Calculated properties

DFT-PBE gives hardystonite (ZnCa2Si2O7) a static dielectric constant of 13. Measurements on it find a static permittivity of 11 (polycrystal, microwave measurement). DFT (LDA) predicts that 312 MAX phase Ti3GeC2 has a bulk modulus of 201 GPa. As measured, Ti3GeC2 (P63/mmc) has a bulk modulus of 186 GPa (300 K, ultrasonic pulse echo). LAK gives filled skutterudite Os4LaSb12 a net magnetic moment of 0.0 μB per atom. revPBE+D3 predicts that BaMn2As2 (space group I4/mmm) has a calculated band gap of 0.0 eV. When it is measured, the band gap is 0.86 eV (single crystal, infrared transmission). RPBE predicts that beta-Ga2Se3 (space group Cc) has a calculated band gap of 1.1 eV. Experimentally, it has a band gap of 1.98 eV (β, 300 K, indirect, optical absorption). vdW-DF3-opt2 gives LuNiC2 (space group Amm2) a lattice constant a of 3.436 Å, a lattice constant b of 4.470 Å and a lattice constant c of 5.934 Å. Experimentally, LuNiC2 (Amm2) has a = 3.447, b = 4.473, c = 5.979 Å (orthorhombic CeNiC2-type, Amm2 setting, powder XRD, on the paper's own axes). DFT-PBE predicts that fluorite CdF2 has a volume of 14 Å³ per atom. As measured, it has a volume of 13.03 Å³/atom (diffraction). DFT-r2SCAN gives InHg7S6Cl5 (space group P-1) a cohesive energy of 2.15 eV per atom. DFT-HSE06 gives YB4 (space group P4/mbm) a lattice constant a of 7.085 Å and a lattice constant c of 4.000 Å. As measured, it has a = 7.099 Å (UB4 type, single crystal, 298 K). RPBE predicts that NbI5 (space group P-1) (remark: it relaxed far from the starting structure) has a calculated band gap of 1.1 eV. Measurements on NbI5 (phase not stated) find a band gap of 1.0 eV. AM05 gives Fe2CoGa (space group F-43m) a formation energy of -0.2 eV per atom. DFT-PBEsol predicts that LaB4 (space group P4/mbm) has a volume of 11 Å³ per atom. Experimentally, it has a volume of 11.21 Å³/atom (diffraction). DFT (LDA) predicts that rock-salt EuSe has a bulk modulus of 58 GPa. When EuSe (Fm-3m) is measured, the bulk modulus is 53 GPa (cubic). PBE+D3 gives Tl3AsS4 (space group Pnma) (remark: D3 may have made this false) a calculated least direct gap of 1.63 eV. When Tl3AsS4 (Pnma) is measured, the band gap is 1.8 eV. vdW-DF-cx gives PbB4O7 (space group Pmn21) a volume of 9 Å³ per atom. Experimentally, it has a volume of 8.58 Å³/atom (293 K, diffraction). LAK predicts that willemite (Zn2SiO4) has a lattice constant a of 14.028 Å and a lattice constant c of 9.370 Å. Experimentally, it has a = 13.94, c = 9.3 Å (willemite, 298 K). G0W0 from r2SCAN predicts that cubic SnCs2Br6 (on the r2SCAN+rVV10 structure) has a calculated least direct gap of 3.66 eV. revPBE+D3 gives CdGdCsSe3 (space group Cmcm) a lattice constant a of 4.242 Å, a lattice constant b of 15.887 Å and a lattice constant c of 11.071 Å. Experimentally, it has a = 4.278, b = 15.832, c = 11.155 Å (153 K, diffraction, on the paper's own axes). revPBE predicts that TmPO4 (space group I41/amd) has a formation energy of -2.9 eV per atom. Experiment gives it a formation enthalpy of -1965 kJ/mol (powder, 298.15 K, oxide-melt solution calorimetry). HSEsol predicts that InTlP2Se6 (space group P-1) has a formation energy of -0.3 eV per atom. DFT-HSE06 predicts that orthorhombic PbCsBr3 has an electronic permittivity of 3.84. HSE06+D3 predicts that cubic perovskite NbKO3 has a lattice constant a of 3.954 Å. Measurements on it find a = 4.007 Å (cubic perovskite). HSE06+D3 gives Sn2Rh (space group I4/mcm) a lattice constant a of 6.350 Å and a lattice constant c of 5.517 Å. In experiments on Sn2Rh (I4/mcm), a = 6.412, c = 5.655 Å (high-temperature form, CuAl2 type (C16), X-ray diffraction). rev-vdW-DF2 predicts that Fe4PrP12 (space group Im-3) has a bulk modulus of 159 GPa. DFT-r2SCAN predicts that α-Fe has a cohesive energy of 4.66 eV per atom. When it is measured, the cohesive energy is 99.3 kcal/mol (298 K). r2SCANh gives LuPrSe3 (space group Cmcm) a lattice constant a of 4.037 Å, a lattice constant b of 13.115 Å and a lattice constant c of 9.955 Å. In experiments on it, a = 4.005, b = 12.996, c = 9.865 Å (193 K, diffraction, on the paper's own axes). r2SCAN0 gives Cu3PS4 (space group Pmn21) (on the r2SCAN structure) a calculated least direct gap of 3.25 eV. BEEF-vdW gives NaI (space group Fm-3m) a formation energy of -1.3 eV per atom. As measured, NaI (Fm-3m) has a formation enthalpy of -288 kJ/mol (298 K). DFT-HSE06 gives Ti3Na2O7 (space group P21/m) a lattice constant a of 8.570 Å, a lattice constant b of 3.776 Å, a lattice constant c of 9.128 Å and a cell angle β of 101.66 degrees. DD-r2SCANH with spin-orbit coupling predicts that Cu3Ba2NaS5 (space group C2/m) (on the r2SCAN structure) has a calculated band gap of 1.8 eV. r2SCAN-L gives PdTe2 (space group P-3m1) a volume of 26 Å³ per atom. Measurements on it find a volume of 23.90 Å³/atom (113 K, diffraction). DFT (LDA) predicts that MgCs2Ge3Se8 (space group P212121) has a lattice constant a of 7.511 Å, a lattice constant b of 12.123 Å and a lattice constant c of 17.448 Å. Measurements on it find a = 7.663, b = 12.724, c = 17.772 Å (293 K, diffraction, on the paper's own axes).